Task: estimate the DFT-HSE06 result for orthorhombic S2Sc2Se (space group Immm, orthorhombic).
Answer: V/N 22.8 Å3/atom

Task: estimate the DFT-r2SCAN result for DyGaAl (space group P63/mmc).
Answer: V/N 20.4 Å3/atom

Q: What does r2SCAN+rVV10 give for monoclinic Br5Sn2Tl (space group P2_1/c, monoclinic)?
A: The V/N is 31.2 Å3/atom.

Q: What does r2SCAN+U give for monoclinic Co2GeO8PPbTl (space group P2_1, monoclinic)?
A: The V/N is 15.2 Å3/atom.

Q: What does DFT-r2SCAN give for tetragonal AlCuLi4Si2 (space group P-4m2, tetragonal)?
A: The V/N is 13.3 Å3/atom.

Task: estimate the DFT-r2SCAN result for tetragonal KO9Sr2Ta3 (space group P4/mmm, tetragonal).
Answer: V/N 13.0 Å3/atom

Task: estimate the DFT-r2SCAN result for cubic Li2NiSn (space group F-43m, cubic).
Answer: V/N 14.4 Å3/atom

Q: What does DFT-PBEsol give for LaSiN2H (space group Pca21)?
A: The V/N is 12.2 Å3/atom.

Task: estimate the r2SCAN+rVV10 result for trigonal Cu3KSe2 (space group P-3m1, trigonal).
Answer: V/N 24.4 Å3/atom

Q: What does DFT-r2SCAN give for hexagonal HNa3Te (space group P6_3/mmc, hexagonal)?
A: The V/N is 21.2 Å3/atom.

Task: estimate the DFT-r2SCAN result for CsK3O (space group Pnma).
Answer: V/N 51.0 Å3/atom

Task: estimate the DFT-r2SCAN result for hexagonal As2F7HfPr3 (space group P6_3/mmc, hexagonal).
Answer: V/N 16.0 Å3/atom

Task: estimate the DFT-r2SCAN result for hexagonal B8Hf3Sc (space group P6/mmm, hexagonal).
Answer: V/N 9.9 Å3/atom

Task: estimate the r2SCAN+rVV10 result for trigonal Cd4LiLuMg2Te8 (space group P-3m1, trigonal).
Answer: V/N 32.6 Å3/atom

Q: What does DFT-r2SCAN give for tetragonal SbTaTi2 (space group P4_2/mmc, tetragonal)?
A: The V/N is 18.0 Å3/atom.

Q: What does DFT-r2SCAN give for orthorhombic Lu2O5Ti (space group Cmcm, orthorhombic)?
A: The V/N is 14.0 Å3/atom.

Task: estimate the DFT-r2SCAN result for cubic IrPTe (space group P2_13, cubic).
Answer: V/N 18.6 Å3/atom

Task: estimate the r2SCAN+rVV10 result for trigonal AlGe2NaSi (space group P3m1, trigonal).
Answer: V/N 21.2 Å3/atom

Task: estimate the DFT-r2SCAN result for Sc3BeB3S (space group P3m1).
Answer: V/N 12.5 Å3/atom

Q: What does r2SCAN+rVV10 give for rhombohedral AgBi4Te2 (space group R3m, rhombohedral)?
A: The V/N is 31.9 Å3/atom.

Q: What does DFT-r2SCAN give for orthorhombic BaSi5Zn (space group Pnma, orthorhombic)?
A: The V/N is 20.8 Å3/atom.

Task: estimate the DFT-r2SCAN result for tetragonal HNb4Tc4 (space group P4/mmm, tetragonal).
Answer: V/N 14.5 Å3/atom

Task: estimate the r2SCAN+U result for Hf3V4O16 (space group P-1) (no spin).
Answer: V/N 11.1 Å3/atom

Q: What does DFT-r2SCAN give for orthorhombic lithium gallium oxide (space group P2_12_12_1, orthorhombic)?
A: The V/N is 10.8 Å3/atom.
In the lab, LiGaO2 (Pna21) shows a volume of 10.75 Å³/atom (diffraction).